* MgRuSi (P-62m): DFT-r2SCAN density 5.87 g/cm^3, cohesive energy per atom 4.68 eV atom⁻¹, total DOS at the Fermi energy 0.414 per eV per atom
* Mg2GeSe4 (I-42m): DFT-HSE06 calculated electronic band gap 3.02 eV; vs experiment: Mg2GeSe4 (orthorhombic, Pnma): band gap = 2.02 eV (single crystal)
* Bi7O6S2F5 (I4mm): r2SCAN+rVV10 magnetization M 0.00 μB/atom
* KMg2AlS4 (I-42m, tetragonal): HSEsol formation energy -1.44 eV atom⁻¹
* SrFe2O4 (P21/m, monoclinic): r2SCAN+U formation energy -2.12 eV atom⁻¹
* ScTiCo2 (Fm-3m), (110) surface: DFT-r2SCAN surface formation energy 2.06 J/m^2
* La3FeSb6 (Cmme, orthorhombic): DFT-r2SCAN magnetization M 0.00 μB/atom
* MnZrF6 (R-3, rhombohedral): DFT-r2SCAN formation energy -3.61 eV atom⁻¹
* MnWF6 (R-3, rhombohedral): DFT-r2SCAN average volume per atom 14.2 Å3/atom
* MgMn2Cl6 (Pnnm, orthorhombic): a study of an altermagnet's splitting in HSE06 (with r2SCAN+U+rVV10's k-mesh correction) HSE06-calculated average altermagnetic (AM) splitting of opposite-spin bands 0.079 eV
* CsCuSCl5 (C2/c, monoclinic): r2SCAN+rVV10 formation energy -0.98 eV atom⁻¹
* AlPO4·6H2O (P63mc, hexagonal): r2SCAN+rVV10 calculated electronic band gap 5.87 eV
* NiFe2TiO6 (R3, rhombohedral): r2SCAN+U density 5.14 g/cm^3, E_compound − E_competing phases 35 meV atom⁻¹
* RbZnGaAs2 (I-4m2, tetragonal): DFT-r2SCAN magnetization M 0.00 μB/atom
* RbLaTi2O6 (Amm2): DFT-r2SCAN magnetization M 0.00 μB/atom
* NaLi2Sb (Fm-3m, cubic): DFT-HSE06 calculated direct gap E_g^dir 2.41 eV
* Ba3Sc4O9 (R-3m, rhombohedral): DFT-r2SCAN density 5.30 g/cm^3, E_compound − E_competing phases -20 meV atom⁻¹, cohesive energy per atom 6.51 eV atom⁻¹
* Lu2Ti2O5Se2 (I4/mmm): DFT-HSE06 calculated electronic band gap 1.27 eV
* V2OI2 (I4/mmm, tetragonal): r2SCAN+rVV10 calculated direct gap E_g^dir 0.80 eV
* BaLuCuSe3 (Cmcm): DFT-r2SCAN average volume per atom 25.3 Å3/atom
* RbVWBr6 (P312, trigonal): r2SCAN+U+rVV10 (remark: the magnetic order is undecided) largest site-resolved magnetic moment 2.60 μB, saturation magnetization 0.23 T, energy of the lowest non-ferromagnetic order relative to the ferromagnetic state 0.0 meV per magnetic atom
* Pb3O2(SO4) (Cmcm, orthorhombic): r2SCAN+rVV10 magnetization M 0.00 μB/atom
* LiFePt2 (P4/mmm, tetragonal): DFT-r2SCAN magnetization M 1.02 μB/atom
* Eu2Pd2Cd (Immm, orthorhombic): DFT-r2SCAN modulus of rigidity 22 GPa, E-modulus 60 GPa
* CoMnN2 (I-42d, tetragonal): DFT-r2SCAN formation energy -0.25 eV atom⁻¹
* Li3Cu3Mn2O10 (C2/m, monoclinic): DFT-HSE06 bandgap calculated with the HSE06 hybrid functional 2.62 eV
* MgSi(PO4)2 (C2, monoclinic), without spin polarization: DFT-r2SCAN modulus of rigidity 22.9 GPa, E-modulus 45.3 GPa
* K2Nb2MoO9 (Cm, monoclinic): DFT-r2SCAN formation energy -2.57 eV atom⁻¹
* Sr2Pt (Fm-3m, cubic): the RPA on formation and cohesion (on PBEsol's orbitals) E_f (RPA) -0.64 eV atom⁻¹
* RbCaCoH6 (F-43m, cubic): DFT-HSE06 calculated direct gap E_g^dir 4.30 eV
* Cd2PCl2 (P21/c): DFT-PBE average volume per atom 25.2 Å3/atom; vs experiment: volume = 23.90 Å³/atom (diffraction)
* TlAlSe2 (I-4m2, tetragonal): HSEsol calculated electronic band gap 1.73 eV